DFT results

Q: What does r2SCAN meta-GGA give for ε-diiron nitride?
A: The electronic density of states near the Fermi level (within about 0.4 eV) is 0.559 states/eV per atom, the spin polarisation of the electronic states near the Fermi level is -8.85 % and the largest local spin magnetic moment μ_spin is 3.097 μ_B.
When Fe2N (Pbcn) is measured, the ordered moment is 0.06 μB (for Fe, average moment per Fe).

Task: estimate the DFT (PBEsol) result for hexagonal MgScGa intermetallic (P63/mmc, no. 194).
Answer: bulk elastic modulus 70 GPa

Q: What does optB86b-vdW give for Ag2IrBr6 (R-3)?
A: The computed E_gap is 0.00 eV.

Q: What does DFT (PBEsol) give for the neutral gallium vacancy (next to 7 Ga, 2 Ni and 2 Sc) in tetragonal Sc2CoNiGa10 intermetallic (P4/mmm, no. 123) (28 atoms per supercell)?
A: The electronic density of states near the Fermi level (within about 0.4 eV) is 0.334 states/eV per atom.

Task: estimate the HSE12 result for a two-dimensional structure of orthorhombic tin zinc oxide Sn2ZnO3 (Pmn21, no. 31) (layer number N = 1).
Answer: computed E_gap 3.26 eV

Task: estimate the r²SCAN+rVV10 result for a two-dimensional structure of rhombohedral silicon monotelluride (R-3m, no. 166) (2 layers thick) (remark: doubtful).
Answer: work function Φ 3.89 eV

Q: What does DFT (PBEsol) give for orthorhombic potassium lithium antimonide KLi2Sb (Pmmn, no. 59)?
A: The volume per atom is 26.8 Å³/atom.

Task: estimate the HSE06 hybrid DFT result for orthorhombic tantalum vanadium germanide TaV2Ge6 (C222, no. 21).
Answer: electronic density of states near the Fermi level (within about 0.2 eV) 0.383 states/eV per atom

Q: What does DFT-LDA give for Zr2NbAg (P4/mmm)?
A: The electronic density of states near the Fermi level (within about 0.2 eV) is 1.069 states/eV per atom and the average Fermi velocity is 3.205 10⁵ m/s.

Task: estimate the r2SCAN meta-GGA result for tetragonal TaSn2 intermetallic (I4/mcm, no. 140).
Answer: electronic density of states near the Fermi level (within about 0.4 eV) 0.510 states/eV per atom

Q: What does rev-vdW-DF2 give for As substituting for Te in 1T-HfTe2 (P-3m1) (1 in 18)?
A: The electronic density of states near the Fermi level (within about 0.4 eV) is 0.231 states/eV per atom.

Task: estimate the r2SCAN meta-GGA result for a substitutional nitrogen impurity at the oxygen site (site 5 of 5) in triclinic Ba2NiTe4O10Cl2 (P-1, no. 2) (1 out of 20).
Answer: total spin magnetic moment of the cell 3 μ_B and largest local spin magnetic moment μ_spin 1.631 μ_B